tetragonal Fe12ZnInGe2 (I4/mmm, No. 139); SevenNet-l3i5 (machine-learned potential); V/N 12.5 Å^3/atom
Ti2Pt3 (Cmcm); EAM (force field); V/N 16.0 Å^3/atom
tetragonal GaBSi4P2 (I-4, No. 82); PBEsol+D3; V/N 17.3 Å^3/atom
Mg4Zn2S4TeSe (Cm); PET-MAD-S 1.6+D3(BJ) (machine-learned potential); V/N 23.3 Å^3/atom
Cu2HgSnS4 (I-42m); optB88-vdW; V/N 22.4 Å^3/atom
orthorhombic HfSbTe (Immm, No. 71); GGA-PBEsol; V/N 24.5 Å^3/atom
tetragonal ordered BaSr0.75Ca0.25Bi (I-42m, No. 121); PET-OMat-S (machine-learned potential); V/N 42.8 Å^3/atom
Ti3TaIn2 (P-3m1); r²SCAN; V/N 18.3 Å^3/atom
orthorhombic La2NiSn4 (Amm2, No. 38); r²SCAN; V/N 26.4 Å^3/atom
orthorhombic WMo2NbC4 (Imm2, No. 44); r²SCAN; V/N 10.7 Å^3/atom
In3GaTe2S2 (Pm); r2SCAN+D3(BJ); V/N 29.7 Å^3/atom
hexagonal Ca3TeC3 (P-6m2, No. 187); r²SCAN; V/N 20.6 Å^3/atom
cubic ZrAgZn2 (Fm-3m, No. 225); PET-OMat-S (machine-learned potential); V/N 17.0 Å^3/atom
orthorhombic MgHfPd2 (Cmmm, No. 65); GGA-PBEsol; V/N 17.1 Å^3/atom
orthorhombic NiCu5Al6 (Cmmm, No. 65); EAM (force field) (remark: doubtful: it relaxed to a cell whose proportions differ from the given one's by over 8%); V/N 14.6 Å^3/atom
tetragonal Ca2AgCu4As3 (P-4m2, No. 115); GGA-PBEsol; V/N 17.3 Å^3/atom
Cd6Zn3HgSe2Te8 (Pm); PET-MAD-S 1.6 (machine-learned potential); V/N 31.9 Å^3/atom
IrRh5Pt2Al8 (Fmmm); PET-OMat-S (machine-learned potential); V/N 13.9 Å^3/atom
V2GaC (P63/mmc); r²SCAN; V/N 11.8 Å^3/atom
rhombohedral Ba2AuP (R-3m, No. 166); GGA-PBEsol; V/N 34.8 Å^3/atom
monoclinic Li2NbO3 (C2/m, No. 12); r2SCAN+D3(BJ)-ATM; V/N 9.4 Å^3/atom
orthorhombic La4RuCu2Au (Pmm2, No. 25); r2SCAN+SOC; V/N 25.5 Å^3/atom
Cu2SnTe3 (Imm2); r2SCAN+SOC; V/N 28.8 Å^3/atom
orthorhombic SrCaHgP2 (Cmc2_1, No. 36); r²SCAN; V/N 24.9 Å^3/atom
Ag6SbAsO8 (P23); vdW-DF3-opt1; V/N 14.8 Å^3/atom
orthorhombic Ba2SnBi2 (Cmc2_1, No. 36); PET-MAD-S 1.6 (machine-learned potential); V/N 40.6 Å^3/atom
BaSrHfS4 (I4mm); MACE-MPA-0 (machine-learned potential); V/N 26.8 Å^3/atom
rhombohedral Ti2CoAl (R3m, No. 160); GGA-PBEsol; V/N 14.6 Å^3/atom
hexagonal ZrPtSi (P6_3mc, No. 186); GGA-PBEsol; V/N 16.8 Å^3/atom; vs measured: ZrPtSi (Pnma): volume 16.17 Å³/atom (295 K, diffraction)
Ga2PAs (Pmc21); GFN1-xTB (tight binding); V/N 23.2 Å^3/atom
orthorhombic Cu5AgZnO8 (Immm, No. 71); MACE-MPA-0 (machine-learned potential); V/N 13.3 Å^3/atom
K5LiSb2 (R-3m); HSE03; V/N 38.3 Å^3/atom